Calculated properties

1. Hf3Si3N8 [R3]: r²SCAN lattice constant a 9.183 Å, lattice constant c 6.671 Å, density 7.482 g/cm³, mean distance to the nearest neighbour 1.795 Å
2. In2GaN3 (indium gallium nitride) [P-3m1]: PBE0@PBE calculated band gap 2.26 eV
3. CdC6 (cadmium carbide) [P6/mmm], 4.5 GPa: GGA-PBE volume 13.6 Å³/atom
4. Sc2AgGeN4 [P-6m2]: SevenNet-0 (machine-learned potential) formation energy -0.61 eV/atom
5. cubic ZrN: PET-OMAD-S (machine-learned potential) (remark: without LO-TO splitting) highest zone-center phonon 502 cm-1
6. InPO3 [R3m]: LDA electron effective mass 0.17 m_e
7. MnGeO3 ilmenite, -1% uniaxial strain parallel to [0001]: GGA-PBEsol volume 10.4 Å³/atom [experimental value: unstrained MnGeO3 (Pbca): volume = 12.20 Å³/atom (diffraction)]
8. SrPbZr2O6 (strontium lead zirconium oxide) [P4/mmm], with the lattice vectors of SrCaZr2O6: HSE06@PBE calculated band gap 4.55 eV
9. ZrHf2MoSi8 (zirconium hafnium molybdenum silicide) [C222], with the lattice vectors of ZrTi2MoSi8: GGA-PBE mean distance to the nearest neighbour 2.544 Å, mean distance from the Hf site to its 14 nearest neighbours 2.867 Å
10. spinel CuCr2Se4: GGA-PBEsol density of states within about 0.4 eV of the Fermi level 0.333 states/eV per atom, spin polarisation near the Fermi level 65.74 %, largest spin moment on one atom 2.760 μB [experimental value: ordered moment = 2.81 μB (for Cr, neutron diffraction)]
11. YScN2 (yttrium scandium nitride) [Cm]: PET-MAD-S 1.6 (machine-learned potential) volume 13.0 Å³/atom
12. ScLuF6 (scandium lutetium fluoride) [P2/m]: GGA-PBEsol formation energy -3.91 eV/atom
13. BaCuMnF7 [C2/c]: PBE+U magnetic moment 0.00 μB/atom
14. HfVSe4 (hafnium vanadium selenide) [Cmmm], +3% strain along the [100] axis, no transverse cell relaxation: HSE06 calculated band gap 0.00 eV
15. ordered Na0.75Li0.25S [P-6m2]: GGA-PBEsol (remark: doubtful) mean electronic relative permittivity 4.410
16. MoTe2, sheet: GGA-PBEsol mean in-plane Young's modulus of the sheet 87.77 N/m
17. MgMnTe2 (magnesium manganese telluride) [P-4m2]: GGA-PBE (remark: not the ground state) largest spin moment on one atom 4.156 μB
18. GeSiCSn [P3m1]: GGA-PBEsol formation energy 0.39 eV/atom
19. hexagonal close-packed Ru, 2 GPa: GGA-PBE volume 13.7 Å³/atom [experimental value: Ru (P63/mmc) at ambient pressure: volume = 13.55 Å³/atom (diffraction)]
20. Sr2HfSnO6 (strontium hafnium tin oxide) [Fm-3m], 2 GPa: GGA-PBE volume 13.9 Å³/atom
21. Cu2PbSnTe5 [P3m1]: rev-vdW-DF2 volume 27.5 Å³/atom
22. monoclinic GaAlO3: GGA-PBEsol lattice constant a 12.12 Å, lattice constant b 3.000 Å, lattice constant c 5.718 Å, density 4.756 g/cm³, mean distance to the nearest neighbour 1.809 Å, β of the conventional cell 103.5 °
23. RbAuSe (rubidium gold selenide) [Cmcm], (100) plane strained biaxially by +2.4%: GGA-PBEsol volume 33.5 Å³/atom [experimental value: unstrained RbAuSe (Cmcm): volume = 31.76 Å³/atom (diffraction)]
24. ordered Hf0.5Zr0.25Ti0.25O2 [Pmm2]: GGA-PBE formation energy -3.31 eV/atom